Calculated properties

formula & space group & case & lab value & method & result \\
\hline
AuBiS$_2$ & P3m1, #156 & - & - & GGA-PBEsol & E$_{form}$ 0.03 eV atom⁻¹ \\
YScAl$_4$N$_6$ & Cm, #8 & +1.5% (001) biaxial strain, out-of-plane dimension fixed & - & r²SCAN & electron band mass 0.46 m₀ \\
CsVMo$_2$O$_8$ & P$\bar{3}$m1, #164 & external pressure of 2 GPa & - & PW91 & maximum atom-resolved spin moment 1.554 μB \\
MgSiO$_3$ (magnesium metasilicate) & C2/m, #12 & - & MgSiO3 (perovskite): bulk modulus = 253 GPa (single-crystal and polycrystalline samples, Brillouin scattering) & MACE-MPA-0 (machine-learned potential) & B$_0$ 170 GPa \\
rutile SnO2 & P42/mnm & - & volume = 11.91 Å³/atom (diffraction) & GGA-PBE & mean atomic volume 12.8 Å3/atom \\
GeTe (germanium monotelluride) & - & 2D slab, biaxially strained in plane by +0.5% & - & r²SCAN & EA 3.35 eV \\
Zr4TiN5 & R-3m & - & - & RPBE & DOS within ~0.2 eV of E$_F$ 0.344 states/eV per atom \\
Cd3ZnTe2Se2 & Pm & - & - & PET-OMAD-S (machine-learned potential) & E$_{form}$ -0.47 eV atom⁻¹ \\